{"compound": "trigonal ordered CdSe0.5Te0.5", "space_group": "P3m1", "method": "revTPSS", "atomic volume [Å3/atom]": 32.1}
{"compound": "tetragonal CuMgPCl", "space_group": "P4/mmm", "method": "PET-OMat-S (machine-learned potential)", "atomic volume [Å3/atom]": 17.7}
{"compound": "matlockite-type BaFBr", "space_group": "P4/nmm", "system": "uniaxial strain ∥ [110]: -2.4%", "method": "PBEsol", "atomic volume [Å3/atom]": 24.2, "lab value": "unstrained BaFBr (P4/nmm): volume 25.20 Å³/atom (diffraction)"}
{"compound": "rhombohedral TiBaO3", "system": "uniaxial strain ∥ [0001]: -1.6%", "method": "CHGNet 0.3.0+D3(BJ) (machine-learned potential)", "atomic volume [Å3/atom]": 13.0, "lab value": "unstrained TiBaO3 (R3m): volume 12.85 Å³/atom (diffraction)"}
{"compound": "orthorhombic Zn2Mg2OF6", "space_group": "Pmmn", "method": "SevenNet-l3i5 (machine-learned potential)", "atomic volume [Å3/atom]": 11.2}
{"compound": "monoclinic Ti5C2N3", "space_group": "C2/m", "system": "biaxially strained by +1.5% in the (001) plane", "method": "PBE", "atomic volume [Å3/atom]": 10.0}
{"compound": "tetragonal ordered CdS0.5Te0.5", "space_group": "P4/mmm", "method": "CHGNet 0.3.0 (machine-learned potential)", "atomic volume [Å3/atom]": 25.5}
{"compound": "CsCl-type RbI", "space_group": "Pm-3m", "method": "r²SCAN", "atomic volume [Å3/atom]": 43.6, "lab value": "RbI (Fm-3m): volume 49.47 Å³/atom (diffraction)"}
{"compound": "GaInAsSb", "space_group": "P3m1", "method": "SevenNet-l3i5 (machine-learned potential)", "atomic volume [Å3/atom]": 29.7}
{"compound": "rutile TiO2", "space_group": "P42/mnm", "method": "PBEsol", "atomic volume [Å3/atom]": 10.3, "lab value": "volume 10.41 Å³/atom (diffraction)"}
{"compound": "zinc-blende SnC", "space_group": "F-43m", "method": "AM05", "atomic volume [Å3/atom]": 15.9}
{"compound": "hexagonal MoTi4N3", "space_group": "P63/mmc", "method": "PET-OMat-S (machine-learned potential)", "atomic volume [Å3/atom]": 11.4}
{"compound": "rock-salt ZnO", "space_group": "Fm-3m", "system": "-1% biaxial strain in the (001) plane", "method": "LDA", "atomic volume [Å3/atom]": 9.3, "lab value": "unstrained ZnO (P63mc): volume 11.80 Å³/atom (diffraction)"}
{"compound": "cubic AlNaCs2F6", "space_group": "Fm-3m", "method": "r²SCAN", "atomic volume [Å3/atom]": 15.8, "lab value": "AlNaCs2F6 (R-3m): volume 16.46 Å³/atom (diffraction)"}
{"compound": "c-BP", "system": "uniaxial strain ∥ [110]: -2%", "method": "PBE", "atomic volume [Å3/atom]": 11.6, "lab value": "unstrained BP (F-43m): volume 11.68 Å³/atom (diffraction)"}
{"compound": "orthorhombic ordered Sn0.5Ge0.5S2", "space_group": "Cmmm", "method": "r²SCAN", "atomic volume [Å3/atom]": 21.7}
{"compound": "CdSn2GeO4", "space_group": "Cm", "system": "at 4.5 GPa", "method": "optB88-vdW", "atomic volume [Å3/atom]": 15.5}
{"compound": "monoclinic VTa2CN2", "space_group": "Pm", "method": "r²SCAN", "atomic volume [Å3/atom]": 10.9}
{"compound": "W3MoS2Te6", "space_group": "Pm", "method": "PBE+D3(BJ)", "atomic volume [Å3/atom]": 23.0}
{"compound": "rhombohedral ordered Cd0.5Hg0.5S", "space_group": "R3m", "method": "WC", "atomic volume [Å3/atom]": 24.8}
{"compound": "hexagonal Pd2Ge", "space_group": "P-62m", "system": "+1.5% biaxial strain in the (10-10) plane", "method": "PBEsol", "atomic volume [Å3/atom]": 14.9}
{"compound": "tetragonal Ru2LaKO6", "space_group": "P4/mmm", "system": "uniaxial strain ∥ [001]: +1.2%", "method": "SevenNet-0 (machine-learned potential)", "atomic volume [Å3/atom]": 12.6}
{"compound": "orthorhombic FeSrOS", "space_group": "Pmmm", "method": "PBE", "atomic volume [Å3/atom]": 18.7}
{"compound": "orthorhombic Hf2CoO5", "space_group": "Cmcm", "method": "PBE+U", "atomic volume [Å3/atom]": 13.5}
{"compound": "orthorhombic ordered Sn0.5Ge0.5", "space_group": "Imm2", "method": "GFN1-xTB (tight binding)", "atomic volume [Å3/atom]": 28.3}
{"compound": "rhombohedral MgNa2C2O6", "space_group": "R-3", "system": "external pressure of 5 GPa", "method": "PBE", "atomic volume [Å3/atom]": 10.2, "lab value": "MgNa2C2O6 (R-3) at ambient pressure: volume 10.54 Å³/atom (diffraction)"}
{"compound": "tetragonal Ni9Fe2Mn", "space_group": "P4/mmm", "method": "MACE-MPA-0 (machine-learned potential)", "atomic volume [Å3/atom]": 11.3}
{"compound": "In2AlP3", "space_group": "I-4m2", "method": "PET-OMat-S (machine-learned potential)", "atomic volume [Å3/atom]": 24.4}
{"compound": "trigonal Sn2TiS5Se", "space_group": "P3m1", "method": "MACE-MPA-0+D3(BJ) (machine-learned potential)", "atomic volume [Å3/atom]": 21.7}
{"compound": "orthorhombic CoMoTi", "space_group": "Ima2", "method": "r²SCAN+rVV10", "atomic volume [Å3/atom]": 13.9}
{"compound": "trigonal GaIn5P5Sb", "space_group": "P3m1", "method": "RPBE", "atomic volume [Å3/atom]": 27.9}
{"compound": "wurtzite AlSb", "space_group": "P63mc", "method": "r²SCAN", "atomic volume [Å3/atom]": 29.5, "lab value": "AlSb (F-43m): volume 28.86 Å³/atom (diffraction)"}